Simulation summary

r²SCAN run on NiAs-type AlAs, S_As, 5.56% S finished: cell length a = 3.741 angstrom, lattice constant c = 5.935 angstrom, average nearest-neighbor distance at the 6-coordinate dopant site = 2.646 angstrom, volume change per atom = -0.466 %
r²SCAN run on rock salt SnSe (Fm-3m), Rh_Sn, 1 in 27 finished: cell length a = 5.978 angstrom, average nearest-neighbor distance at the 6-coordinate dopant site = 2.770 angstrom, volume change per atom = -1.264 %
GGA-PBEsol run on Zr4BTe4 (C2/m) finished: cell length a = 13.39 angstrom, unit-cell parameter b = 3.746 angstrom, lattice constant c = 9.826 angstrom, crystallographic density Dx = 7.002 g/cm³, average nearest-neighbor distance ⟨dNN⟩ = 2.607 angstrom, angle between the a and c axes of the conventional cell = 121.5 °
GGA-PBEsol run on Ti4Fe2As3, (010) film, about 11 Å thick ({10-10} on the underlying hexagonal axes) finished: cell length a = 3.456 angstrom, unit-cell parameter b = 6.574 angstrom, average nearest-neighbor distance ⟨dNN⟩ = 2.470 angstrom, thickness d from the bottommost to the topmost atom = 9.826 angstrom
r²SCAN run on ordered CdS0.5Se0.5 (I2_12_12_1), Sb_S (site 1 of 2), 1 in 8 finished: cell length a = 6.002 angstrom, unit-cell parameter b = 5.989 angstrom, lattice constant c = 24.56 angstrom, average nearest-neighbor distance at the 4-coordinate dopant site = 2.760 angstrom, volume change per atom = 1.979 %
r²SCAN run on AuAgIn4 (P4/mmm) finished: cell length a = 4.649 angstrom, lattice constant c = 6.623 angstrom
r²SCAN run on Ba2Au6ZnGa (R-3m) finished: cell length a = 6.895 angstrom, lattice constant c = 17.77 angstrom
GGA-PBEsol run on CaCuAl (I4/mmm) finished: cell length a = 4.301 angstrom, lattice constant c = 13.64 angstrom, crystallographic density Dx = 3.437 g/cm³, average nearest-neighbor distance ⟨dNN⟩ = 2.701 angstrom, shortest interatomic distance = 2.523 angstrom
GGA-PBEsol run on Ta2Co3Cu3 (Cm) finished: cell length a = 8.336 angstrom, unit-cell parameter b = 3.596 angstrom, lattice constant c = 7.249 angstrom, crystallographic density Dx = 12.40 g/cm³, average nearest-neighbor distance ⟨dNN⟩ = 2.525 angstrom, angle between the a and c axes of the conventional cell = 116.0 °
r²SCAN run on CrIn2SbO8 (Cmmm), S_O (next to 1 Cr), 1 in 16 finished: cell length a = 6.827 angstrom, unit-cell parameter b = 6.805 angstrom, lattice constant c = 6.306 angstrom, average distance from the dopant site to its nearest neighbor = 2.137 angstrom, volume change per atom = 4.724 %
r²SCAN run on Hf2Zr2O (P4/mmm) finished: cell length a = 4.560 angstrom, lattice constant c = 4.443 angstrom
r²SCAN run on ZrCuSiP (P4/nmm), Fe_Cu, 1 in 8 finished: cell length a = 3.584 angstrom, lattice constant c = 9.459 angstrom, average nearest-neighbor distance at the 8-coordinate dopant site = 2.467 angstrom, volume change per atom = -0.142 %
HSE run on RaTe (Fm-3m) finished: cell length a = 7.236 angstrom, crystallographic density Dx = 6.201 g/cm³, average nearest-neighbor distance ⟨dNN⟩ = 3.618 angstrom, shortest interatomic distance = 3.618 angstrom
r²SCAN run on NiAl2O4 (Fd-3m), Zn_Al, 1 in 16 finished: cell length a = 8.094 angstrom, average nearest-neighbor distance at the 6-coordinate dopant site = 2.093 angstrom
r²SCAN run on orthorhombic ZnGeN2 (Pna2_1), B_Ge, 1 in 8 finished: cell length a = 5.362 angstrom, unit-cell parameter b = 6.354 angstrom, lattice constant c = 5.138 angstrom, average nearest-neighbor distance at the 4-coordinate dopant site = 1.624 angstrom, volume change per atom = -3.587 %
r²SCAN run on B5N3P2 (R3m) finished: cell length a = 2.835 angstrom, lattice constant c = 35.17 angstrom
r²SCAN run on Hf2ZrC2 (R-3m), Nb substituting for Zr, 1 in 7 finished: cell length a = 3.299 angstrom, lattice constant c = 23.94 angstrom, average nearest-neighbor distance at the 6-coordinate dopant site = 2.331 angstrom, volume change per atom = -1.009 %
r²SCAN run on Cr2NiB2 (Immm), Pt_Ni, 1 in 7 finished: cell length a = 3.047 angstrom, unit-cell parameter b = 4.395 angstrom, lattice constant c = 6.631 angstrom, average nearest-neighbor distance at the 4-coordinate dopant site = 2.107 angstrom, volume change per atom = 2.443 %
r²SCAN run on full-Heusler MnCo2Ge, Li_Ge, 1 in 8 finished: cell length a = 5.667 angstrom, average nearest-neighbor distance at the 8-coordinate dopant site = 2.475 angstrom, volume change per atom = -0.955 %
r²SCAN run on ordered In0.25Ga0.75As (P3m1), Pb_In, 1 in 4 finished: cell length a = 4.091 angstrom, lattice constant c = 13.53 angstrom, average nearest-neighbor distance at the 4-coordinate dopant site = 2.714 angstrom, volume change per atom = 1.489 %
r²SCAN run on Ti4ZnGeC2 (P-6m2), F_C, 1 in 8 finished: cell length a = 3.068 angstrom, lattice constant c = 13.23 angstrom, average nearest-neighbor distance at the 6-coordinate dopant site = 2.229 angstrom, volume change per atom = -0.115 %
r²SCAN run on Ge-III finished: cell length a = 5.949 angstrom, lattice constant c = 7.088 angstrom; vs experiment: a = 5.927, c = 6.969 Å (simple tetragonal st12 (Ge-III), X-ray diffraction)
GGA-PBEsol run on V3MnIr4 (Cmmm), Co_Ir (site 2 of 2), 1 in 16 (remark: doubtful) finished: cell length a = 7.203 angstrom, unit-cell parameter b = 7.652 angstrom, lattice constant c = 3.811 angstrom, average nearest-neighbor distance at the 12-coordinate dopant site = 2.603 angstrom, volume change per atom = -1.000 %
r²SCAN run on AgHg2BSe4 (I-4), Mg_Ag, 1 in 4 finished: cell length a = 5.923 angstrom, lattice constant c = 11.10 angstrom, average nearest-neighbor distance at the 4-coordinate dopant site = 2.590 angstrom, volume change per atom = 0.801 %
GGA-PBEsol run on Hf3Zr3NbN8 (R-3m) finished: cell length a = 6.332 angstrom, lattice constant c = 15.56 angstrom
HSE run on α-TeO2, Ru_Te, 1 in 8 finished: cell length a = 4.947 angstrom, lattice constant c = 7.140 angstrom, average nearest-neighbor distance at the 4-coordinate dopant site = 1.951 angstrom, volume change per atom = -5.269 %
r²SCAN run on NbPdSi (Pnma), Ag_Pd, 1 in 8 finished: cell length a = 6.479 angstrom, unit-cell parameter b = 3.742 angstrom, lattice constant c = 7.511 angstrom, average nearest-neighbor distance at the 4-coordinate dopant site = 2.499 angstrom, volume change per atom = 0.768 %
GGA-PBEsol run on MgMnAu2 (P4/mmm) finished: cell length a = 3.206 angstrom, lattice constant c = 6.420 angstrom
r²SCAN run on Fe3Ni2 (Pmna) finished: cell length a = 4.084 angstrom, unit-cell parameter b = 2.456 angstrom, lattice constant c = 11.36 angstrom, crystallographic density Dx = 8.303 g/cm³, average nearest-neighbor distance ⟨dNN⟩ = 2.370 angstrom, shortest interatomic distance = 2.313 angstrom
r2SCAN+D3(BJ) run on smirnite (Bi2TeO5), vanadium replacing Te, 1 in 4 finished: cell length a = 11.17 angstrom, unit-cell parameter b = 16.65 angstrom, lattice constant c = 5.474 angstrom, average nearest-neighbor distance at the 3-coordinate dopant site = 1.752 angstrom, volume change per atom = -2.907 %
r²SCAN run on Ta2Nb4Si5 (C2/c), W_Ta, 1 in 8 finished: cell length a = 9.455 angstrom, unit-cell parameter b = 16.73 angstrom, lattice constant c = 5.198 angstrom, average nearest-neighbor distance at the 8-coordinate dopant site = 2.603 angstrom, volume change per atom = -0.410 %
GGA-PBEsol run on ScAgGa, (100) film, about 9 Å thick ({11-20} on the underlying hexagonal axes) finished: cell length a = 6.236 angstrom, unit-cell parameter b = 7.731 angstrom, average nearest-neighbor distance ⟨dNN⟩ = 2.698 angstrom, thickness d from the bottommost to the topmost atom = 6.925 angstrom